First-principles data

Task: estimate the r²SCAN result for hexagonal ScPt2Pb (#194).
Answer: formation energy -0.8 eV per atom

Q: What does r²SCAN give for fcc CrH (non-spin-polarized)?
A: The density is 6.67 g/cm³.

Q: What does GGA-PBEsol give for Fr2ZrO3 (Cmce)?
A: The shear modulus is 11 GPa and the Young's modulus is 29 GPa.

Task: estimate the the RPA on the rivals' mixture (on r2SCAN's orbitals) result for orthorhombic La2HPO2 (#63).
Answer: energy above the rivals' mixture by the RPA -7 meV per atom

Task: estimate the G0W0 with spin-orbit coupling result for orthorhombic GaAl3N4 (#31).
Answer: theoretical band gap 5.6 eV
Experiment gives GaAl3N4 (alloy, P63mc) a band gap of 5.2 eV (film, doped, 295 K, photoluminescence).

Task: estimate the r²SCAN result for triclinic Rh3Ir5Sb8Se6S2 (#1).
Answer: shear modulus 86 GPa and Young's modulus 212 GPa

Task: estimate the r2SCAN+rVV10 result for the (011) surface of Cs3InBiAs (Ima2).
Answer: surface energy 0.3 J/m²

Task: estimate the r2SCAN+rVV10 result for orthorhombic SrB2O4 (#60).
Answer: static dielectric constant 6

Q: What does HSE give for cubic perovskite EuTiO3?
A: The theoretical least direct gap is 0.62 eV.

Q: What does r²SCAN give for the (112) facet of tetragonal TaW2Si6 (#139)?
A: The work function is 4.2 eV.

Q: What does GGA-PBEsol give for trigonal Zr2NbBeB5 (#156)?
A: The phonon-limited resistivity at 300 K along the best direction is 7.56 μΩ cm, the ratio of the highest to the lowest resistivity by direction is 1.48, the phonon-limited resistivity at 77 K by Ziman's formula is 0.42 μΩ cm, the rise of the phonon-limited resistivity with temperature at 300 K is 0.515 % per K, the Drude lifetime of the electrons at 300 K is 52.1 fs and the plasma energy in PBEsol is 3.33 eV.

Q: What does HSE give for rhombohedral Sc3InS6 (#146)?
A: The volume is 21 Å³ per atom.